## ZrPd2Au (I4/mmm)
r2SCAN-L results
density of states within about 0.4 eV of the Fermi level: 0.353 states/eV per atom

## NaCl-type sodium bromide
PET-OMat-S (machine-learned potential) results
volume: 27.5 Å³ per atom
experiment: volume = 26.64 Å³/atom (diffraction)

## C₂Ge₇Si₅ (R3m, no. 160), Ga(Ge) (site 7 of 7), 1 in 21
LDA results
remark: doubtful: it includes the strain energy of another functional's geometry
substitution energy: 0.22 eV

## L12 Fe₃Pt, Cr(Fe), 1 in 24
PBEsol+DMFT results
largest lasting moment of a d shell in the paramagnet: 2.145 μB
largest instantaneous moment of a d shell: 2.568 μB

## PdTi (P4/mmm, no. 123), (1 1 0) surface, 21.7 Å film
r2SCAN+rVV10 results
surface energy: 2.29 J/m²

## Mg6Pd2Cu (P-3m1), Au substituting for Cu, 1 in 4
LDA results
density of states within about 0.4 eV of the Fermi level: 0.325 states/eV per atom

## LaRh2Si2 (I4/mmm), (100) surface, 6.1 Å film
N12 results
theoretical band gap: 0.00 eV

## N₃Ta₂W (P6̄m2, no. 187), neutral V(W), 24-atom cell, from the pure elements
AM05 results
remark: doubtful: it includes the strain energy of another functional's geometry
formation energy: 0.30 eV

## Rh5Zn, (101) film, about 10 Å thick ({331} on the underlying cubic axes), with Co for the outermost Rh
HSE results
density of states within about 0.2 eV of the Fermi level: 0.555 states/eV per atom
spin polarisation near the Fermi level: -1.28 %
largest spin moment on one atom: 2.416 μB

## HfN₇NbZr₅ (R3m, no. 160), neutral V(Zr) (site 2 of 5), 42-atom cell
LDA results
density of states within about 0.4 eV of the Fermi level: 0.307 states/eV per atom

## Ge₃NTi₅ (P6₃/mcm, no. 193), neutral Oᵢ, 36-atom cell
r²SCAN results
largest shift of a host atom: 2.110 Å

## Cd₃MgS₆Zn₂, slab cut parallel to the (101̄0) plane, about 12 Å thick ({11-20} on the underlying hexagonal axes), with Se for the outermost S
TM results
theoretical smallest direct gap: 2.278 eV